Relaxed structures from a DFT study of 2H-WSe2 (P63/mmc) with Te on 2.08% of the Se sites (6.7×10²⁰ cm⁻³); bulk layered crystal, periodic array of neutral dopants, at the undoped r2SCAN+rVV10 lattice

They can include metastable forms, forms that only their symmetry keeps from distorting, and reference structures, such as a clean host or a free molecule. Many lattices were held, and may come from another functional.

A doped cell (47 Se, 1 Te and 24 W atoms), relaxed in r2SCAN+rVV10 on the undoped crystal's lattice:
72
Lattice="-9.9001 -5.7158 0 -9.9001 5.7158 0 0 0 -13.1509" pbc="T T T"
Se -13.2 -1.908 -11.54
Se -9.9 -1.908 -11.54
Se -6.601 -1.91 -11.54
Se -18.148 0.949 -11.541
Se -14.851 0.948 -11.54
Se -11.55 0.947 -11.541
Se -8.249 0.948 -11.54
Se -4.951 0.949 -11.541
Se -1.65 0.948 -11.539
Se -13.199 3.807 -11.539
Se -9.901 3.807 -11.54
Se -6.598 3.806 -11.54
W -9.897 -3.813 -9.873
W -14.85 -0.957 -9.87
W -11.55 -0.957 -9.87
W -8.25 -0.957 -9.87
W -4.953 -0.955 -9.873
W -16.5 1.901 -9.87
W -13.2 1.898 -9.873
W -9.9 1.898 -9.873
W -6.6 1.901 -9.87
W -3.303 1.903 -9.873
W -11.55 4.759 -9.869
W -8.247 4.76 -9.874
Se -11.55 -4.759 -8.209
Se -13.2 -1.909 -8.201
Se -9.899 -1.909 -8.201
Se -6.6 -1.909 -8.201
Se -18.149 0.949 -8.202
Se -14.85 0.948 -8.201
Se -11.55 0.948 -8.202
Se -8.25 0.948 -8.201
Se -4.95 0.949 -8.202
Se -13.207 3.802 -8.209
Se -9.892 3.802 -8.209
Se -6.6 3.807 -8.201
Te -1.646 -0.951 -5.167
Se -13.21 -3.789 -4.946
Se -9.883 -3.789 -4.946
Se -6.595 -3.808 -4.941
Se -14.847 -0.951 -4.94
Se -11.547 -0.953 -4.941
Se -8.246 -0.951 -4.94
Se -18.122 -0.95 -4.946
Se -4.97 -0.95 -4.946
Se -13.207 1.885 -4.946
Se -9.886 1.885 -4.946
Se -6.598 1.907 -4.941
W -8.244 -4.76 -3.275
W -11.546 -4.73 -3.284
W -16.491 -1.905 -3.269
W -13.199 -1.899 -3.269
W -9.894 -1.899 -3.269
W -6.602 -1.904 -3.269
W -3.324 -1.92 -3.284
W -14.85 0.95 -3.269
W -8.243 0.949 -3.269
W -11.547 0.951 -3.275
W -4.949 0.956 -3.275
W -9.868 3.796 -3.284
Se -1.646 -0.951 -1.655
Se -13.2 -3.808 -1.605
Se -9.893 -3.808 -1.605
Se -6.599 -3.81 -1.602
Se -14.846 -0.951 -1.598
Se -8.246 -0.951 -1.598
Se -18.144 -0.949 -1.605
Se -11.546 -0.949 -1.602
Se -4.949 -0.949 -1.605
Se -13.196 1.903 -1.605
Se -9.897 1.903 -1.605
Se -6.594 1.905 -1.602
